How well do first-principles methods describe CeIr3 (R-3m)?

Band gap. Measurements give 0 eV (a metal, no gap). Calculations give 0.00 eV with WC, 0.00 eV with r2SCAN, 0.00 eV with SCAN, 0.00 eV with PBE, 0.00 eV with PBEsol, 0.00 eV with LDA, 0.00 eV with PBEsol+SOC and 0.00 eV with BEEF-vdW.